GGA-PBEsol predicts that Co substituting for Cu in YNi3Cu2 in P6/mmm (1 in 12) has a density of states N(E) averaged over approximately EF ± 0.4 eV of 0.833 states/eV per atom, a spin polarization around the Fermi energy of -9.33 % and a highest spin magnetic moment among all atomic sites of 0.962 μ_B.
r²SCAN predicts that Co25Pb2 in #166 (two widely spaced dopants) has a density of states N(E) averaged over approximately EF ± 0.4 eV of 0.852 states/eV per atom, a spin polarization around the Fermi energy of -64.49 % and a highest spin magnetic moment among all atomic sites of 1.967 μ_B.
HSE12 predicts that CaMg5Pt6 in #65 has a density of states N(E) averaged over approximately EF ± 0.4 eV of 0.183 states/eV per atom.
LDA predicts that TaWS3Se in #1 has a density of states N(E) averaged over approximately EF ± 0.4 eV of 0.471 states/eV per atom.
LDA predicts that Si substituting for In (next to 3 S and 3 Se) in In4Se3S2 in C2/m (1 in 12) has a density of states N(E) averaged over approximately EF ± 0.4 eV of 0.246 states/eV per atom.
v2-sregTM gives Sc2Co12P7 in P-6 (remark: doubtful: the average over energy may be far from the value at the Fermi level itself, and can even change the other way) a density of states N(E) averaged over approximately EF ± 0.4 eV of 0.523 states/eV per atom and a spin polarization around the Fermi energy of 8.90 %.
MN15-L gives a Zn-for-Ni substitution (site 1 of 2) in Pt5Ni3 in #123 (16.7% Zn doping) a density of states N(E) averaged over approximately EF ± 0.4 eV of 0.944 states/eV per atom, a spin polarization around the Fermi energy of -60.56 % and a highest spin magnetic moment among all atomic sites of 1.097 μ_B.
r2SCAN+D3(BJ)-ATM predicts that a S-for-O substitution in Y2BiO2 in #139 (substituted fraction x = 1/10) has a density of states N(E) averaged over approximately EF ± 0.4 eV of 0.130 states/eV per atom.
r²SCAN gives a neutral Pd-site vacancy (site 1 of 4) in HfPd9Sn2 in #123 (24 atoms/cell) a density of states N(E) averaged over approximately EF ± 0.4 eV of 0.247 states/eV per atom.
GGA-PBEsol gives a sheet of Nb2TiSe6 a density of states N(E) averaged over approximately EF ± 0.4 eV of 0.527 states/eV per atom.
LDA gives an In-for-Al substitution in MoCo3Al2 in #123 (25% In doping) a density of states N(E) averaged over approximately EF ± 0.4 eV of 0.646 states/eV per atom.
HSE06 predicts that a neutral O-site vacancy in CsTe2O6 in #227 (36 atoms/cell) has a density of states N(E) averaged over approximately EF ± 0.4 eV of 0.025 states/eV per atom.
r2SCAN+D3(BJ) predicts that a Zn-for-Nb substitution in 2H-niobium disulfide in #194 (substituted fraction x = 1/8) (remark: doubtful: the cells may differ in a second way, such as a distortion that only some of them made, so their differences needn't come from the stated change) has a density of states N(E) averaged over approximately EF ± 0.4 eV of 0.558 states/eV per atom.
optB86b-vdW gives a Cd-for-Mn substitution in TiMoMn4 in #216 (substituted fraction x = 1/16) a density of states N(E) averaged over approximately EF ± 0.4 eV of 1.385 states/eV per atom.
GGA-PBEsol predicts that ZnMnAsO in #129 (remark: doubtful) has a density of states N(E) averaged over approximately EF ± 0.4 eV of 0.372 states/eV per atom.
SCAN+rVV10 gives a neutral C vacancy (site 2 of 2) in Hf8C3N2 in C2/m (26-atom cell) a density of states N(E) averaged over approximately EF ± 0.4 eV of 0.499 states/eV per atom.
r2SCAN+D3(BJ) predicts that Sc3PdGa2 in #123 has a density of states N(E) averaged over approximately EF ± 0.4 eV of 0.500 states/eV per atom.
LDA predicts that a neutral V vacancy in V3Ag2SbS6 in P-62m (36-atom cell) has a density of states N(E) averaged over approximately EF ± 0.4 eV of 0.530 states/eV per atom.
r²SCAN predicts that SrNi4O8 in R-3m has a density of states N(E) averaged over approximately EF ± 0.4 eV of 0.495 states/eV per atom, a spin polarization around the Fermi energy of 41.66 % and a highest spin magnetic moment among all atomic sites of 1.455 μ_B.
GGA-PBEsol predicts that a Pb-for-W substitution (11-fold site) in WAl4 in #1 (substituted fraction x = 1/6) has a density of states N(E) averaged over approximately EF ± 0.4 eV of 0.297 states/eV per atom.
TM predicts that ScHfTi6 in Amm2 has a density of states N(E) averaged over approximately EF ± 0.4 eV of 1.120 states/eV per atom.
LDA gives Mn3Si in Fm-3m (remark: doubtful) a density of states N(E) averaged over approximately EF ± 0.4 eV of 1.085 states/eV per atom, a spin polarization around the Fermi energy of 57.53 % and a highest spin magnetic moment among all atomic sites of 2.101 μ_B. In experiments on it, the ordered moment is 0.19 μB (single crystal, for Mn, single-crystal neutron diffraction).
HSE06 gives a Si-for-Sn substitution in hexagonal Mn3Sn (substituted fraction x = 1/6) a density of states N(E) averaged over approximately EF ± 0.4 eV of 0.483 states/eV per atom, a spin polarization around the Fermi energy of -53.41 %, a total spin moment per cell of 72.41 μ_B and a highest spin magnetic moment among all atomic sites of 4.133 μ_B.
GGA-PBEsol gives a neutral Ir-site vacancy (5-fold site) in La2Ir3AgGa4 in #115 (30 atoms/cell) a density of states N(E) averaged over approximately EF ± 0.4 eV of 0.667 states/eV per atom.